Simulation summary

HSE06 hybrid DFT gives epsilon-dititanium nitride (P4₂/mnm) a N(E) within ~0.2 eV of EF of 0.356 states/eV per atom. optB88-vdW gives B1 In3 N3 P1 (P3m1) (+2% biaxial (112̄0) strain at constant perpendicular cell length) an E_strained − E_unstrained of 11.20 meV per atom and a mean biaxial stress (tension positive) of 5.508 GPa. rVV10 predicts that S1 Se1 Sn2 Te2 (P3m1) (remark: doubtful: it relaxed to a cell whose proportions differ from the given one's by over 8%; without LO-TO splitting) has a highest-frequency Γ mode without LO–TO splitting of 229 cm⁻¹. rVV10 gives vulcanite copper monotelluride (Pmmn) ((001) in-plane biaxial strain of +3%) a cell volume per atom of 24.2 Å^3/atom. When unstrained CuTe (Pmmn) is measured, the volume is 22.45 Å³/atom (diffraction). HSE06 hybrid DFT predicts that In1 N1 Zr2 (R3m) (remark: without LO-TO splitting) has a highest-frequency Γ mode without LO–TO splitting of 520 cm⁻¹. r2SCAN meta-GGA gives O1 S5 Sr1 Ta2 (Cm) a highest zone-center phonon frequency of the computed cell of 554.3 cm⁻¹. RPA@r2SCAN predicts that KRhTe2 (P-3m1) has an enthalpy of formation of -0.72 eV per atom. WC gives Al1 As2 In3 Sb2 (P3m1) (under an applied pressure of 6 GPa) a calculated band-gap energy of 0.00 eV.